Calculated properties

Calculations on NaAcMg4Zn12N12 (P1, triclinic) with r2SCANh yield a volume of 12 Å³/atom. With HSE06 hybrid DFT, we obtain for BeSiN2 (Pca21) a net moment of 0.0 μB/atom. With r2SCAN meta-GGA, we obtain for ditungsten trinitride (P63/mcm, hexagonal) a density of 12.63 g/cm³, an energy above competing phases of -117 meV/atom, a cohesive energy of 6.63 eV/atom and a states at Fermi level of 0.03 per eV per atom. With rev-vdW-DF2, we obtain for rock-salt silver(I) chloride a volume of 21 Å³/atom. As measured, it has a volume of 21.33 Å³/atom (diffraction). With r2SCAN meta-GGA, we obtain for Mg2Co3Ni9P7 (P-6) a bulk modulus of 170 GPa. With r2SCAN, against HSE06's band edges, we obtain for Ni on Cu's site in NaCuBeSnS4 (I-4) a defect's donor level, below the conduction-band bottom of 1.65 eV, a defect's acceptor level, above the valence-band top of 2.47 eV, a defect's deepest level, from the nearer band edge of 0.93 eV, a peak of the defect's emission of 1.42 eV and a defect's classical barrier to capture of 2.23 eV. With r2SCAN meta-GGA, we obtain for Hf12Re5Os4Au5 (P4/mmm, tetragonal) a density of 17.40 g/cm³, an energy above competing phases of 14 meV/atom, a cohesive energy of 6.88 eV/atom and a states at Fermi level of 0.47 per eV per atom. Calculations on Ba10CuB5N12 (C2/m) with r2SCAN+rVV10 yield a net moment of 0.0 μB/atom.